ZrTiS6 (space group Pm); HSE06+D3; volume per atom: 18.6 Å³/atom
RbMg2As2H (space group P3m1); DFT (r2SCAN); volume per atom: 24.7 Å³/atom
Pt2RbS3 (space group No. 166); r2SCAN+rVV10; volume per atom: 23.8 Å³/atom
potassium metatitanate (space group No. 36); r2SCAN+rVV10; volume per atom: 18.7 Å³/atom
BaCa(CO3)2 (space group R-3); DFT (PBEsol); volume per atom: 14.0 Å³/atom; vs observed: BaCa(CO3)2 (P21): volume 13.45 Å³/atom (diffraction)
CaO3Zn2 (space group No. 160); hybrid DFT (HSE06); volume per atom: 12.8 Å³/atom
niobium diselenide (space group No. 12); DFT (r2SCAN); volume per atom: 23.0 Å³/atom; vs observed: NbSe2 (P-6m2): volume 22.24 Å³/atom (diffraction)
BeKSb (space group No. 194); DFT (PBEsol); volume per atom: 26.9 Å³/atom